Simulation summary

Calculations on the MnP-type palladium monosilicide(110) surface (t<sub>film</sub> = 7.3 Å) with rev-vdW-DF2 yield a density of states within about 0.2 eV of the Fermi level of 0.313 states/eV per atom.
Calculations on Fe<sub>3</sub>Co<sub>2</sub> [I4/mmm] with MACE-MPA-0 (machine-learned potential) yield a bulk modulus of 213 GPa.
Calculations on Fe2AsPSe2 [P21] with MACE-MPA-0 (machine-learned potential) yield a volume of 15.1 Å³/atom.
With DFT-PBEsol, we obtain for fergusonite lanthanum niobate [C2/c] a formation energy of -3.21 eV/atom.
In the lab, undoped ZrSiO4 (I41/amd) shows a band gap of 7.1 eV (estimate from synchrotron-excited luminescence spectra). With HSE12s, we obtain for the Cu<sub>Zr</sub> defect in scheelite-type zirconium orthosilicate (1 out of 8) (remark: doubtful: the cell isn't fully relaxed) a calculated widest gap near the Fermi level of 3.361 eV, a calculated gap between filled and empty levels of 0.872 eV, a net spin moment of the cell of 3 μB and a largest spin moment on one atom of 1.206 μB.
With DFT-PBEsol, we obtain for the Co<sub>3</sub>Ag(11-20) surface [P-6m2] (t<sub>film</sub> = 7.7 Å) a magnetic moment of 1.25 μB/atom.
Calculations on the B11 TiAg(101) surface [P4/nmm] (t<sub>film</sub> = 10.8 Å) with DFT (LDA) yield a work function of 4.11 eV.
In experiments on MnCu2In (Fm-3m), the volume is 15.02 Å³/atom (diffraction). With r2SCAN+rVV10, we obtain for MnCu<sub>2</sub>In [Fm-3m] a volume of 14.5 Å³/atom.
Calculations on a neutral Cl vacancy (site 3 of 4) in Li3CuCl4 [R3m] (32-atom cell) with DFT (r2SCAN) yield a net spin moment of the cell of 1 μB and a largest spin moment on one atom of 0.040 μB.
With optB88-vdW, we obtain for the Mg<sub>3</sub>Sc<sub>4</sub>Hf(110) surface [P4/mmm] (t<sub>film</sub> = 11.4 Å) a work function of 3.48 eV.
With hybrid DFT (HSE06), we obtain for the (010) surface of α-Li2IrO3 [C2/m] (12.6 Å film) (remark: doubtful: this k-mesh is coarse for a metal) an ionization potential of 6.20 eV.
Calculations on the Ni<sub>Ir</sub> defect (next to 6 Gd and 3 In) in GdIrIn [P31m] (1 out of 9) with DFT-PBEsol yield a substitution energy of 0.57 eV.
With optB88-vdW, we obtain for a (10-10) film of Sc3RhNi2Sn3 (about 13 Å thick (on the ordered crystal's own axes)) a work function of 4.02 eV.
Calculations on the CaPtP(11-20) surface [P6<sub>3</sub>/mmc] (t<sub>film</sub> = 6.0 Å) with hybrid DFT (HSE06) (remark: doubtful: it includes the strain energy of another functional's geometry) yield a surface energy of 1.30 J/m2.
Calculations on a sheet of Mg2Al2S2Se3 [P-3m1] (2 layers) with r2SCAN+D3(BJ) yield a cleavage energy of 0.27 J/m2.
Calculations on KInP<sub>2</sub>S<sub>7</sub> [C2] with hybrid DFT (HSE06) yield a calculated widest gap near the Fermi level of 3.215 eV and a calculated gap between filled and empty levels of 3.215 eV.
With DFT-PBEsol, we obtain for Mn<sub>6</sub>In<sub>3</sub>GaAl<sub>2</sub> [Cm] a calculated band gap of 0.00 eV.
Calculations on a chlorine dopant on an oxygen site (ClO) (site 4 of 4) in O8P2SrTi [C2/c, monoclinic] (3.12% Cl doping) with DFT (r2SCAN) yield a net spin moment of the cell of 1 μB and a largest spin moment on one atom of 0.405 μB.
Calculations on YCuIn<sub>5</sub> [P4/mmm] with N12 yield a density of states within about 0.4 eV of the Fermi level of 0.437 states/eV per atom.
Experiment gives IrGe (Pnma) a formation enthalpy of -66.2 kJ/mol (by direct synthesis calorimetry). With SOGGA, we obtain for IrGe [Pnma] (remark: doubtful: it includes the strain energy of another functional's geometry) a formation energy of -0.35 eV/atom.
With r2SCAN+rVV10, we obtain for the (001) surface of YNi2Zn [Pmma] (13.0 Å film) a surface energy of 1.18 J/m2.
With hybrid DFT (HSE06), we obtain for CaAlSi [I4<sub>1</sub>md] (remark: doubtful: it includes the strain energy of another functional's geometry) a formation energy of -0.38 eV/atom.
With DFT (r2SCAN), we obtain for the V<sub>Al</sub>[0] defect (site 1 of 4) in ScAl<sub>2</sub>N<sub>3</sub> [P3m1] (supercell of 48 atoms) (remark: doubtful) a calculated widest gap near the Fermi level of 1.065 eV.
With DFT-PBEsol, we obtain for Ba<sub>3</sub>Ag<sub>4</sub>Sn<sub>2</sub> [C2/m] an elastic Debye temperature of 142.4 K.